Computed values

| formula | symmetry | system | theory | calculated smallest direct gap [eV] | observed |
|---|---|---|---|---|---|
| antifluorite K2O | Fm-3m | - | PBEsol | 2.382 | - |
| cuprite (Cu$_{2}$O) | - | - | PBEsol | 0.550 | band gap 2.17 eV (cuprite, single crystal, 1.2 K, optical absorption) |
| Ge1 O2 | P4$_{2}$/mnm | lattice fixed to that of RuO$_{2}$ | PBE | 0.211 | unstrained Ge1 O2 (rutile, P42/mnm): optical gap 5.35 eV (direct-allowed transition) |
| ordered In$_{0.5}$Ga$_{0.5}$N | P$\bar{4}$m2 | (110)-plane biaxial strain: -1% | HSE06@PBE | 1.341 | In0.5Ga0.5N (alloy, wurtzite, P63mc): band gap 1.75 eV (film, 295 K, optical absorption) |
| sodium yttrium sulfide NaYS$_{2}$ | R$\bar{3}$m | at a pressure of 2 GPa | PBEsol | 2.912 | - |
| layered LiRhO2 | R-3m | -2% biaxial strain in the (0001) plane | PBE+SOC | 1.469 | - |
| alpha-B | R-3m | -2.4% biaxial strain in the (10-10) plane | GW (G0W0 from PBE) | 2.228 | B (amorphous): smallest direct gap 2.08 eV (298 K, onset of direct absorption, tentative assignment, 0.37 um film, optical absorption) |
| ordered Ge$_{0.25}$Si$_{0.75}$ | P3m1 | -0.5% axial strain in the [0001] direction | r2SCAN | 0.971 | - |
| reidite (ZrSiO$_{4}$) | I4$_{1}$/a | - | HSE06@PBE | 6.522 | - |
| ordered Mg$_{0.5}$Zn$_{0.5}$O | R$\bar{3}$m | - | LDA | 3.280 | Mg0.5Zn0.5O (alloy, P63mc): band gap 4.5 eV (film) |
| rhombohedral KNbO$_{3}$ | R3m | (0001)-plane biaxial strain: -1.5% | HSE06@PBE | 4.665 | - |
| GeSi7 | I-42m | - | PBEsol | 0.550 | - |
| Al3 As2 P1 | I$\bar{4}$m2 | - | vdW-DF-cx | 1.854 | - |
| CuAu-ordered InGaP2 | P-4m2 | - | GW (G0W0 from PBE) | 1.628 | Ga0.5In0.5P (alloy, F-43m): band gap 1.85 eV (direct) |
| ordered Sc$_{0.5}$Ga$_{0.5}$N | P3m1 | (0001)-plane biaxial strain: +1.5% | HSE06 | 3.137 | - |
| cubic BN | - | -1.5% axial strain in the [110] direction | GW (G0W0 from PBE) | 10.81 | BN (hexagonal (h-BN), P63/mmc): smallest direct gap 6.4 eV (film, 300 K, photocurrent spectroscopy) |